Computed values

Formula, Space group, Case, Method, Remark, Result, lab value
LiHgSeH, R-3m, -, DFT-HSE06, -, ρ_calc 6.374 g/cm^3; mean NN distance 2.199 angstrom; cell length a 4.090 angstrom; c 31.02 angstrom; mean radius of the first coordination shell around the mercury site 1.729 angstrom, -
trigonal GeSi5, "P3m1, No. 156", "[11-20] axis strained by +2.4%, remaining dimensions unchanged", B3LYP, -, theoretical smallest direct gap 1.737 eV, -
cubic Ru3Ge, "Pm-3m, No. 221", -, DFT-HSE06, -, frequency of the lowest Γ-point optical mode (negative values denote imaginary frequencies) 95.04 1/cm, -
triclinic AuHSe, "P-1, No. 2", -, HSE06+D3(BJ), doubtful: it includes the strain energy of another functional's geometry, formation energy per atom 0.24 eV per atom, -
tetragonal B2AsP, "P-4m2, No. 115", -, MACE-MPA-0 (machine-learned potential), -, elastic tensor component C44 124.8 GPa; VRH Poisson's ratio 0.271; Vickers hardness (empirical model) 13.51 GPa; longitudinal acoustic velocity (polycrystalline average) 8.286 km/s; isotropic aggregate VS 4.641 km/s; Debye temperature from elastic constants 658.5 K, -
orthorhombic Mg5MnPt6, "Immm, No. 71", -, r2SCAN+rVV10, not the ground state; doubtful: it includes the strain energy of another functional's geometry, formation energy per atom -0.85 eV per atom, -
tetragonal Sc4ZrN5, "I4/m, No. 87", +0.5% (100) biaxial strain, DFT-r2SCAN, -, mean atomic volume 11.6 Å³/atom, -
BaPbI, R-3m, -, rev-vdW-DF2, without LO-TO splitting, highest-frequency Γ mode without LO–TO splitting 115 1/cm, -
orthorhombic Ta4Ga3Al, "Pmm2, No. 25", -, HISS+SOC, -, theoretical band gap 0.00 eV, -
tetragonal HfRhPdZn, "I-4m2, No. 119", -, PET-OMat-S (machine-learned potential), -, Voigt–Reuss–Hill shear modulus 57.98 GPa; isotropic Young's modulus in the Voigt–Reuss–Hill (VRH) scheme 155.9 GPa; elastic tensor component C11 207.6 GPa; elastic tensor component C12 141.2 GPa; elastic tensor component C13 146.6 GPa; elastic tensor component C33 216.1 GPa, -
Pt3SSe3Te2, Cm, -1% biaxial strain in the (001) plane, DFT-HSE06, -, theoretical band gap 0.00 eV, -
orthorhombic HfO2 (hafnium oxide), "Pmn21, No. 31", [100]–[010] shear strain: +3.38%, DFT-r2SCAN, -, strain energy 3.614 meV per atom; tangential stress 3.050 GPa, -
tetragonal Ce2HfN2S2, "I4/mmm, No. 139", -, rMS-RPBEl, -, theoretical band gap 0.00 eV, -
trigonal CsHgGaF6, "P312, No. 149", [11-20]–[1-100] shear strain: +3%, DFT-HSE06, -, theoretical band gap 5.17 eV, -
Ca3SeTe2, P-3m1, -, DFT-r2SCAN, -, elastic tensor component C13 28.03 GPa; elastic tensor component C33 74.39 GPa; elastic tensor component C44 34.88 GPa; VRH Poisson's ratio 0.227; longitudinal acoustic velocity (polycrystalline average) 4.444 km/s; isotropic aggregate VS 2.641 km/s, -
orthorhombic C6H18AlCl3N2, "Pnma, No. 62", uniaxial strain ε = +1% along [100], rVV10, -, theoretical smallest direct gap 5.721 eV, -
carbon dioxide-III, "Cmce, No. 64", -, mBEEF, doubtful: it includes the strain energy of another functional's geometry, formation energy per atom -1.43 eV per atom, -
cubic MgTi3N, "Pm-3m, No. 221", -, PET-OMat-S (machine-learned potential), -, longitudinal acoustic velocity (polycrystalline average) 7.662 km/s; isotropic aggregate VS 4.312 km/s; Debye temperature from elastic constants 582.2 K, -
SiGe, P-4m2, -, DFT-PBEsol, -, Debye temperature from elastic constants 447.3 K, -
AgGe2P3, Cc, -, optB88-vdW, doubtful: it includes the strain energy of another functional's geometry, formation energy per atom 0.03 eV per atom, -
triclinic C10H4O2S4, "P-1, No. 2", -, DFT (LDA), -, theoretical smallest direct gap 0.978 eV, -
monoclinic C3H9ClSi, "P21/m, No. 11", -, PET-OMat-S+D3(BJ) (machine-learned potential), -, mean atomic volume 10.9 Å³/atom, "volume = 11.72 Å³/atom (157 K, diffraction)"
hexagonal Pt2Sn, "P63/mmc, No. 194", -, DFT-r2SCAN, -, ρ_calc 16.50 g/cm^3; mean NN distance 2.703 angstrom; cell length a 4.557 angstrom; c 5.694 angstrom; mean distance between the tin site and the 11 closest atoms 2.867 angstrom, -
orthorhombic La2PtPd, "Pmc21, No. 26", -, OFR2, -, theoretical band gap 0.00 eV, -